Within DFT-r2SCAN, orthorhombic Sn7TiO16 in Immm, #71 is found to have a density ρ of 6.61 g/cm^3, an energy above the convex hull of competing phases of 15 meV/atom and an energy of cohesion of 5.08 eV atom⁻¹.
Within DFT-r2SCAN, tetragonal Ga2ZnGeN4 in I-4, #82 is found to have a shear modulus G of 108 GPa and a Young's modulus of elasticity of 274 GPa.
Within DFT-r2SCAN, the (20-1) surface of Ba2AgIn3 in Cm is found to have a γ_surf of 0.45 J/m^2.
Within r2SCAN+rVV10, a (21-34) slab of rhombohedral UBa3O6 in R-3, #148 is found to have a γ_surf of 0.84 J/m^2.
Within r2SCAN+rVV10, tetragonal LaCaTe2 in P4/mmm, #123 is found to have an average volume per atom of 32.9 Å³/atom.
Within DFT-r2SCAN, tetragonal Al4Ac in I4/mmm, #139 is found to have a density ρ of 4.96 g/cm^3, an energy above the convex hull of competing phases of -22 meV/atom, an energy of cohesion of 3.93 eV atom⁻¹ and a DOS(E_F) of 0.36 per eV per atom.
Within DFT-r2SCAN, a (10-1) slab of monoclinic Hf3Y2N6 in C2/m, #12 is found to have a γ_surf of 1.22 J/m^2.
Within r2SCAN+U, monoclinic V4GaMg3P16O48 in P2, #3 is found to have an average volume per atom of 12.3 Å³/atom.
Within r2SCAN+U with independent particles and HSE06's gap, tetragonal CoGeTeO6 in P42nm, #102 (gap: HSE06, wavelength: 589, thickness: 500) is found to have an α at λ = 589 nm of 0.06 per μm, a theoretical maximum solar cell efficiency for a film 500 nm thick of 6.5 % and an ion-clamped dielectric constant within the independent-particle approximation (IPA) of 4.26.
tetragonal Nb12N13 in I-4m2, #119 was studied in DFT-r2SCAN, where its E_form equals -1.28 eV atom⁻¹.
tetragonal Ga2CoNb5 in I4/mcm, #140 was studied in DFT-r2SCAN, where its shear modulus G equals 69 GPa and its Young's modulus of elasticity equals 182 GPa.
A (111) slab of half-Heusler NiTiGe in F-43m, #216 (no spin) was studied in r2SCAN+rVV10, where its γ_surf equals 2.34 J/m^2.
Within G0W0 with spin-orbit coupling, trigonal TiZr2Pb3O9 in P3m1, #156 is found to have a calculated VBM–CBM gap of 4.42 eV.
Within DFT-PBEsol, rocksalt SnSe in Fm-3m, #225 (remark: without spin-orbit coupling) is found to have a calculated VBM–CBM gap of 0.00 eV. Measurements on SnSe (Pnma) find a band gap of 0.88 eV (polycrystal, 95% dense, UV-Vis-NIR reflectance).
Within DFT-r2SCAN, Ti8SnO in C2221 is found to have a net spin moment of 0.00 Bohr magnetons per atom.
Within r2SCAN+D4, a neutral Se vacancy in GaAl2Se3 in P-3 (Se-rich) is found to have a defect formation enthalpy ΔH_f of 3.63 eV.
monoclinic VNb2Se4 in P21/m, #11 was studied in DFT-r2SCAN, where its E_form equals -1.02 eV atom⁻¹.
orthorhombic Nb4Sr3O12 in Pnma, #62 was studied in DFT-r2SCAN, where its density ρ equals 5.38 g/cm^3, its energy above the convex hull of competing phases equals 14 meV/atom, its energy of cohesion equals 6.55 eV atom⁻¹ and its DOS(E_F) equals 0.21 per eV per atom.
monoclinic NbCuO3 in C2/m, #12 was studied in DFT-r2SCAN, where its average volume per atom equals 13.8 Å³/atom. Experiment gives it a volume of 13.54 Å³/atom (diffraction).
Within DFT-r2SCAN, orthorhombic AlSi2C2N in Cmc21, #36 is found to have a density ρ of 3.23 g/cm^3, an energy above the convex hull of competing phases of 84 meV/atom and an energy of cohesion of 6.15 eV atom⁻¹.
Within DFT-HSE06, HfSnN2 in R3m is found to have an E_form of -0.64 eV atom⁻¹.
A (100) slab of cubic ScLiTe2 in Fd-3m, #227 was studied in DFT-r2SCAN, where its ionization energy equals 5.15 eV.
Within r2SCAN+rVV10, trigonal ordered NbSe0.25S1.75 in P-3m1, #164 is found to have a bulk elastic modulus of 50 GPa.
cubic Ir2TaTi3O in Fd-3m, #227 was studied in DFT-r2SCAN, where its average volume per atom equals 14.5 Å³/atom.
Within DFT-r2SCAN, a (010) slab of triclinic Al2Fe3Si3 in P-1, #2 (no spin) is found to have a workfunction of 4.79 eV.
cubic Sr3BSbN2 in Pm-3m, #221 was studied in r2SCAN with spin-orbit coupling, where its VBM spin splitting (r2SCAN) equals 0.000 meV, its VBM k-linear spin-splitting strength (r2SCAN+SOC) equals 0.00 eV Å, its Rashba-like share of the spin pattern at the top of the valence band (r2SCAN meta-GGA) equals 0.00 %, its CB-edge spin splitting Δ_c from r2SCAN equals 0.000 meV and its linear-in-k spin-splitting parameter of the conduction band edge from r²SCAN equals 0.00 eV Å.
Within HSE06 with spin-orbit coupling where it matters, at 300 K, monoclinic MgAg2SiSe3S in Cm, #8 is found to have a HSE06 hole DOS mass of 1.47 m₀.
tetragonal CoFe2B2 in P4/mbm, #127 was studied in DFT-r2SCAN, where its density ρ equals 7.39 g/cm^3, its energy above the convex hull of competing phases equals 25 meV/atom, its energy of cohesion equals 5.51 eV atom⁻¹ and its DOS(E_F) equals 0.51 per eV per atom.
TaNb3Pt4In3Ga in I222 was studied in r2SCAN+rVV10, where its average volume per atom equals 19.5 Å³/atom.
Within DFT-r2SCAN, a (041) slab of orthorhombic SnWTi7O in C2221, #20 is found to have a γ_surf of 2.05 J/m^2.
Within DFT-HSE06, GeS2 in I-42d is found to have an average volume per atom of 24.7 Å³/atom. Experimentally, GeS2 (I-42d) has a volume of 22.88 Å³/atom (diffraction).
A (31-2) slab of monoclinic Y5SiTe4 in C2/m, #12 was studied in DFT-r2SCAN, where its r2SCAN-calculated energy of nondissociative adsorption of NH3 equals -1.04 eV.